[DFT (PBE)] NbZrHfN3 in #5: density of states N(E) averaged over approximately EF ± 0.4 eV = 0.341 states/eV per atom
[DFT (PBE)] TiZr3N4 in #166: density of states N(E) averaged over approximately EF ± 0.4 eV = 0.358 states/eV per atom
[r2SCAN meta-GGA] GePb2 in #119: density of states N(E) averaged over approximately EF ± 0.4 eV = 0.232 states/eV per atom
[DFT (PBE)] MoNbCN in #156, neutral Mo-on-Nb antisite, 36-atom cell: density of states N(E) averaged over approximately EF ± 0.4 eV = 0.350 states/eV per atom
[rev-vdW-DF2] Nb5Ge3 in I4/mcm, Bi substituting for Ge (9-fold site), 8.33% Bi: density of states N(E) averaged over approximately EF ± 0.4 eV = 0.489 states/eV per atom
[GFN1-xTB (tight binding)] Ti3SeS2 in #8: density of states N(E) averaged over approximately EF ± 0.4 eV = 2.388 states/eV per atom
[PBE+D3(BJ)] A7 P in #166: density of states N(E) averaged over approximately EF ± 0.4 eV = 0.180 states/eV per atom
[DFT (PBEsol)] TiWTaN3 in #143, neutral W-on-Ta antisite, 36-atom cell: density of states N(E) averaged over approximately EF ± 0.4 eV = 0.193 states/eV per atom
[WC] InNa in #221: density of states N(E) averaged over approximately EF ± 0.4 eV = 0.506 states/eV per atom
[LAK] Zr2HfN3 in #164: density of states N(E) averaged over approximately EF ± 0.4 eV = 0.309 states/eV per atom
[r2SCAN meta-GGA] famatinite (Cu3SbS4): density of states N(E) averaged over approximately EF ± 0.4 eV = 0.235 states/eV per atom
[DFT (PBEsol)] BiHgCa in #216, Mg substitutional on Hg, 1 in 8: density of states N(E) averaged over approximately EF ± 0.4 eV = 0.521 states/eV per atom
[DFT-LDA] NbSiC2 in #156: density of states N(E) averaged over approximately EF ± 0.4 eV = 0.299 states/eV per atom
[DFT (PBEsol)] SrSi2 in #164, Sb substitutional on Si, 1 in 18: density of states N(E) averaged over approximately EF ± 0.4 eV = 0.263 states/eV per atom
[r2SCAN meta-GGA] Al2PtCo in #123, Pd substitutional on Pt, 1 in 8: density of states N(E) averaged over approximately EF ± 0.4 eV = 0.279 states/eV per atom, spin polarization P close to the Fermi level = 18.75 %, M_tot per cell = 7.047 μB, highest spin magnetic moment among all atomic sites = 1.053 μB
[DFT-LDA] Mg2Sc in #141, In substitutional on Mg (next to 7 Mg and 7 Sc), 12.5% In: density of states N(E) averaged over approximately EF ± 0.4 eV = 0.908 states/eV per atom
[PBE+D3(BJ)] WNbS4 in #187 (remark: doubtful): density of states N(E) averaged over approximately EF ± 0.4 eV = 0.359 states/eV per atom
[r2SCAN meta-GGA] Ta3Ti5Si8 in Pmm2: density of states N(E) averaged over approximately EF ± 0.4 eV = 0.537 states/eV per atom
[DFT (PBEsol)] Si4C3Ge in #115, P substitutional on C (site 2 of 2), 1 in 12 (remark: doubtful): density of states N(E) averaged over approximately EF ± 0.4 eV = 0.182 states/eV per atom
[WC] Sn2CuPdAg4 in #6: density of states N(E) averaged over approximately EF ± 0.4 eV = 0.304 states/eV per atom
[AM05] dhcp Al in #194: density of states N(E) averaged over approximately EF ± 0.4 eV = 0.414 states/eV per atom
[r2SCAN meta-GGA] NiPdSi in #157, Fe substitutional on Ni, 1 in 9: density of states N(E) averaged over approximately EF ± 0.4 eV = 0.295 states/eV per atom, spin polarization P close to the Fermi level = -16.57 %, M_tot per cell = 2.11 μB, highest spin magnetic moment among all atomic sites = 1.960 μB
[DFT-LDA] CaCu5-type Co5La: density of states N(E) averaged over approximately EF ± 0.4 eV = 1.620 states/eV per atom, spin polarization P close to the Fermi level = -58.36 %, highest spin magnetic moment among all atomic sites = 1.371 μB [experiment: ordered moment 1.76 μB (for Co, 293 K, time-of-flight neutron powder diffraction)]
[WC] CdZn3Au4 in #166: density of states N(E) averaged over approximately EF ± 0.4 eV = 0.301 states/eV per atom
[DFT (PBE)] Be4ReGa in F-43m: density of states N(E) averaged over approximately EF ± 0.4 eV = 0.462 states/eV per atom
[DFT (PBEsol)] CuSr2O2I2, freestanding sheet: density of states N(E) averaged over approximately EF ± 0.4 eV = 0.205 states/eV per atom
[DFT (PBE)] Al3Zr in #12, Ta substitutional on Zr, 1 in 8: density of states N(E) averaged over approximately EF ± 0.4 eV = 0.279 states/eV per atom
[r2SCAN meta-GGA] NiPtSi2 in #31, Fe substitutional on Ni, 1 in 8: density of states N(E) averaged over approximately EF ± 0.4 eV = 0.246 states/eV per atom
[PBE+D3(BJ)] WTe2 in #31, neutral Te vacancy defect (site 3 of 4), 24-atom cell: density of states N(E) averaged over approximately EF ± 0.4 eV = 0.381 states/eV per atom
[GFN1-xTB (tight binding)] MoTiWS6 in #156, neutral Mo-on-Ti antisite, 36-atom cell (remark: doubtful: the average over energy may be far from the value at the Fermi level itself, and can even change the other way): density of states N(E) averaged over approximately EF ± 0.4 eV = 0.343 states/eV per atom
[r2SCAN meta-GGA] CrWNb2N2 in #99: density of states N(E) averaged over approximately EF ± 0.4 eV = 0.321 states/eV per atom
[DFT (PBEsol)] Ti2Hf2CN3 in #166, P substitutional on N (next to 3 Hf and 3 Ti), 16.7% P: density of states N(E) averaged over approximately EF ± 0.4 eV = 0.325 states/eV per atom